| compound | method | isotropic shear modulus [GPa] | isotropic Young's modulus [GPa] | isotropic Poisson's ratio | elastic constant C11 [GPa] | elastic constant C12 [GPa] | elastic constant C13 [GPa] | experiment |
|---|---|---|---|---|---|---|---|---|
| filled skutterudite Ru4LaSb12 | LDA | 56.3 | 145 | 0.286 | 221 | 58.4 | 58.4 | C11 167.6 GPa (single crystal, 77 K, ultrasound) |